Computed values

| formula | symmetry | case | method | result | expt. |
|---|---|---|---|---|---|
| orthorhombic Pb3SeTe2 | Immm, #71 | - | DFT-r2SCAN | a-axis length 4.531 angstrom; b-axis length 6.435 angstrom; cell length c 13.61 angstrom; mass per unit volume 8.001 g/cc; mean distance to the closest neighbouring atom 3.163 angstrom | - |
| TeAsCl | P3m1 | - | HSE06+D3 | a-axis length 3.875 angstrom; cell length c 6.182 angstrom; mass per unit volume 4.916 g/cc; mean distance to the closest neighbouring atom 2.745 angstrom; mean As–neighbor distance (6 nearest neighbors) 2.748 angstrom | - |
| cubic IrRh7 | Fm-3m, #225 | - | DFT-r2SCAN | a-axis length 7.611 angstrom; mass per unit volume 13.75 g/cc; mean distance to the closest neighbouring atom 2.691 angstrom | - |
| tetragonal ScPtPd2 | P4/mmm, #123 | at p = 5 GPa | DFT-r2SCAN | a-axis length 3.950 angstrom; cell length c 3.920 angstrom; mass per unit volume 12.29 g/cc; mean distance to the closest neighbouring atom 2.782 angstrom; minimum first-shell distance around Sc 2.782 angstrom; longest Sc bond length in the first coordination shell 2.793 angstrom | - |
| orthorhombic TaNbC2 | Pmmn, #59 | - | DFT-r2SCAN | a-axis length 3.170 angstrom; b-axis length 4.460 angstrom; cell length c 6.339 angstrom; mass per unit volume 11.04 g/cc; mean distance to the closest neighbouring atom 2.223 angstrom | - |
| orthorhombic In2Ga2P3Sb | Cmm2, #35 | - | DFT-r2SCAN | a-axis length 8.209 angstrom; b-axis length 8.275 angstrom; cell length c 5.884 angstrom; mass per unit volume 4.850 g/cc; mean distance to the closest neighbouring atom 2.476 angstrom | - |
| BaPb3S4 | Cmmm | - | DFT-r2SCAN | a-axis length 8.615 angstrom; b-axis length 12.17 angstrom; cell length c 4.310 angstrom; mass per unit volume 6.520 g/cc; mean distance to the closest neighbouring atom 3.017 angstrom | - |
| orthorhombic HfIrCu | Cmcm, #63 | - | DFT-r2SCAN | a-axis length 4.191 angstrom; b-axis length 9.095 angstrom; cell length c 5.057 angstrom; mass per unit volume 14.96 g/cc; mean distance to the closest neighbouring atom 2.614 angstrom; minimum first-shell distance around Hf 2.705 angstrom | - |
| Cs2CaMgAs2 | P-4m2 | - | DFT-HSE06 | a-axis length 4.908 angstrom; cell length c 8.515 angstrom; mass per unit volume 3.886 g/cc; mean distance to the closest neighbouring atom 3.187 angstrom; mean Mg–neighbor distance (4 nearest neighbors) 2.876 angstrom | - |
| tetragonal Mg4LaGa3 | P4/mmm, #123 | - | DFT-r2SCAN | a-axis length 4.504 angstrom; cell length c 8.889 angstrom; mass per unit volume 4.100 g/cc; mean distance to the closest neighbouring atom 2.747 angstrom | - |
| rhombohedral CdAt2 | R-3m, #166 | at p = 1.5 GPa | HSE06+D3 | a-axis length 4.297 angstrom; cell length c 20.59 angstrom; mass per unit volume 8.055 g/cc; mean distance to the closest neighbouring atom 3.054 angstrom; minimum first-shell distance around Cd 3.054 angstrom; longest Cd bond length in the first coordination shell 3.054 angstrom | - |
| monoclinic HfSnSe4 | C2/m, #12 | - | r2SCAN+D3(BJ) | a-axis length 6.557 angstrom; b-axis length 3.787 angstrom; cell length c 12.47 angstrom; mass per unit volume 6.576 g/cc; mean distance to the closest neighbouring atom 2.688 angstrom; mean Sn–neighbor distance (6 nearest neighbors) 2.700 angstrom | - |
| hexagonal BN | P-6m2, #187 | at p = 4.5 GPa | r2SCAN+rVV10 | a-axis length 2.493 angstrom; cell length c 6.002 angstrom; mass per unit volume 2.552 g/cc; mean distance to the closest neighbouring atom 1.439 angstrom; minimum first-shell distance around N 1.439 angstrom; longest N bond length in the first coordination shell 1.439 angstrom | BN (phase not stated) at ambient pressure: density = 2.27 g/cm³ (theoretical full density, non-cubic form); BN (α, hexagonal, P-6m2) at ambient pressure: a = 2.504, c = 6.661 Å |
| tetragonal CdAs2 | I4122, #98 | - | DFT-r2SCAN | a-axis length 8.049 angstrom; cell length c 4.713 angstrom; mass per unit volume 5.704 g/cc; mean distance to the closest neighbouring atom 2.537 angstrom | a = 7.954, c = 4.678 Å, density = 5.8 g/cm³ (directly measured) |
| trigonal Mn2NiPt9 | P-3m1, #164 | (0001) plane strained biaxially by +0.8% | DFT-PBEsol | a-axis length 5.496 angstrom; cell length c 6.644 angstrom; mass per unit volume 18.38 g/cc; mean distance to the closest neighbouring atom 2.713 angstrom; minimum first-shell distance around Ni 2.716 angstrom; longest Ni bond length in the first coordination shell 2.748 angstrom | - |
| LiSb3O4Cl2 | Amm2 | +1% biaxial strain in the (100) plane | DFT-HSE06 | a-axis length 5.274 angstrom; b-axis length 5.344 angstrom; cell length c 11.94 angstrom; mass per unit volume 5.003 g/cc; mean distance to the closest neighbouring atom 2.317 angstrom; minimum first-shell distance around Li 2.067 angstrom | - |
| rhombohedral GaAl4As3Sb2 | R3m, #160 | - | DFT-r2SCAN | a-axis length 4.150 angstrom; cell length c 50.93 angstrom; mass per unit volume 4.236 g/cc; mean distance to the closest neighbouring atom 2.500 angstrom | - |
| rhombohedral Ga2AlB2As5 | R3m, #160 | - | DFT-r2SCAN | a-axis length 3.765 angstrom; cell length c 46.64 angstrom; mass per unit volume 4.896 g/cc; mean distance to the closest neighbouring atom 2.238 angstrom | - |
| orthorhombic RbO2Cl | Cmcm, #63 | - | DFT-r2SCAN | a-axis length 6.349 angstrom; b-axis length 6.463 angstrom; cell length c 7.814 angstrom; mass per unit volume 3.168 g/cc; mean distance to the closest neighbouring atom 1.918 angstrom; minimum first-shell distance around O 1.573 angstrom | - |
| delta′-NbN | - | at p = 5 GPa | DFT-r2SCAN | a-axis length 2.955 angstrom; cell length c 5.553 angstrom; mass per unit volume 8.454 g/cc; mean distance to the closest neighbouring atom 2.200 angstrom; minimum first-shell distance around N 2.200 angstrom; longest N bond length in the first coordination shell 2.200 angstrom | NbN (NaCl type, Fm-3m) at ambient pressure: density = 8.4 g/cm³; NbN (δ', P63/mmc) at ambient pressure: a = 2.97, c = 5.55 Å |
| rhombohedral CdTl4P4S | R3m, #160 | at p = 1 GPa | DFT-r2SCAN | a-axis length 4.234 angstrom; cell length c 51.80 angstrom; mass per unit volume 6.729 g/cc; mean distance to the closest neighbouring atom 2.574 angstrom; minimum first-shell distance around S 2.600 angstrom; longest S bond length in the first coordination shell 2.600 angstrom | - |
| rhombohedral ScPO3 | R3m, #160 | - | DFT-r2SCAN | a-axis length 5.654 angstrom; cell length c 7.690 angstrom; mass per unit volume 2.900 g/cc; mean distance to the closest neighbouring atom 1.720 angstrom; mean P–neighbor distance (3 nearest neighbors) 1.645 angstrom | - |
| triclinic BeInAlTeSe3 | P1, #1 | at p = 1.5 GPa | DFT-r2SCAN | a-axis length 5.673 angstrom; b-axis length 5.704 angstrom; cell length c 6.673 angstrom; mass per unit volume 4.859 g/cc; mean distance to the closest neighbouring atom 2.345 angstrom; minimum first-shell distance around Se 2.241 angstrom | - |
| tetragonal La4Ag3Zn | P4/mmm, #123 | - | DFT-r2SCAN | a-axis length 3.810 angstrom; cell length c 15.11 angstrom; mass per unit volume 7.150 g/cc; mean distance to the closest neighbouring atom 3.276 angstrom; minimum first-shell distance around La 3.242 angstrom; longest La bond length in the first coordination shell 3.838 angstrom | - |
| orthorhombic Zr2TiGeO8 | C222, #21 | - | DFT-r2SCAN | a-axis length 5.459 angstrom; b-axis length 10.16 angstrom; cell length c 5.459 angstrom; mass per unit volume 4.727 g/cc; mean distance to the closest neighbouring atom 1.942 angstrom | - |
| rhombohedral KNbO3 | R3m | - | DFT-PBEsol | a-axis length 5.656 angstrom; cell length c 6.945 angstrom; mass per unit volume 4.659 g/cc; mean distance to the closest neighbouring atom 2.073 angstrom | KNbO3 (orthorhombic, Amm2): density = 4.621 g/cm³ (single crystal) |
| tetragonal BeZnTe2 | P-4m2, #115 | -0.8% strain applied along the [110] axis | DFT-r2SCAN | a-axis length 4.141 angstrom; cell length c 5.941 angstrom; mass per unit volume 5.372 g/cc; mean distance to the closest neighbouring atom 2.515 angstrom; minimum first-shell distance around Te 2.480 angstrom; longest Te bond length in the first coordination shell 2.620 angstrom | - |
| monoclinic In6SbAs5 | Cm, #8 | - | DFT-r2SCAN | a-axis length 7.570 angstrom; b-axis length 13.12 angstrom; cell length c 7.679 angstrom; mass per unit volume 5.465 g/cc; mean distance to the closest neighbouring atom 2.588 angstrom; β (conventional cell) 109.1 degrees | - |
| tetragonal In2SbBi | P-4m2, #115 | - | DFT-r2SCAN | a-axis length 4.701 angstrom; cell length c 6.674 angstrom; mass per unit volume 6.310 g/cc; mean distance to the closest neighbouring atom 2.870 angstrom; mean In–neighbor distance (4 nearest neighbors) 2.883 angstrom | - |
| tetragonal CsLi2Cl3 | P-4m2, #115 | - | DFT-HSE06 | a-axis length 4.049 angstrom; cell length c 9.379 angstrom; mass per unit volume 2.734 g/cc; mean distance to the closest neighbouring atom 2.594 angstrom; mean Cl–neighbor distance (2 nearest neighbors) 2.421 angstrom | - |
| tetragonal VNi6Bi | P4/mmm, #123 | - | DFT-r2SCAN | a-axis length 3.659 angstrom; cell length c 7.327 angstrom; mass per unit volume 10.36 g/cc; mean distance to the closest neighbouring atom 2.485 angstrom; minimum first-shell distance around Bi 2.587 angstrom; longest Bi bond length in the first coordination shell 2.734 angstrom | - |
| ScAl5N6 | P3m1 | +1.5% biaxial strain in the (0001) plane | DFT-r2SCAN | a-axis length 3.210 angstrom; cell length c 15.12 angstrom; mass per unit volume 3.248 g/cc; mean distance to the closest neighbouring atom 1.910 angstrom; minimum first-shell distance around Al 1.884 angstrom; longest Al bond length in the first coordination shell 1.934 angstrom | - |